DFT results

## rock-salt LiBr
PBEsol results
volume: 19.8 Å³ per atom
measured: volume = 20.81 Å³/atom (diffraction)